Simulation summary

When InGa2AlAs4 (Pmm2) (-0.8% biaxial strain in the (001) plane) is calculated with HSE06 hybrid DFT, the computed E_g is 1.3 eV.
We ran DFT-LDA on NbSc2LiO6 (R3) (+4.5% (0001) biaxial strain, out-of-plane dimension fixed) and found that its computed E_g is 3.5 eV.
When Bi2Se3 (P-3m1) is calculated with rVV10, the computed E_g is 0.3 eV. When Bi2Se3 (tetradymite, R-3m) is measured, the band gap is 0.27 eV (298 K).
When chalcopyrite MgSiAs2 (I-42d) is calculated with DD-RSH-CAM, the computed E_g is 1.8 eV. As measured, it has a band gap of 1.83 eV.
We ran HSE06 hybrid DFT on HfSc2N3 (I4/mmm) and found that its computed E_g is 0.0 eV.
When Li5VO5 (C2/m) is calculated with vdW-DF2, the computed E_g is 1.2 eV.
We ran HSE06 hybrid DFT on Na2RbF3 (Immm) and found that its computed E_g is 7.7 eV.
We ran HSE06 hybrid DFT on β-BeO (+2.4% biaxial strain parallel to (001)) and found that its computed E_g is 8.8 eV. In the lab, unstrained BeO (wurtzite, P63mc) shows a band gap of 10.6 eV.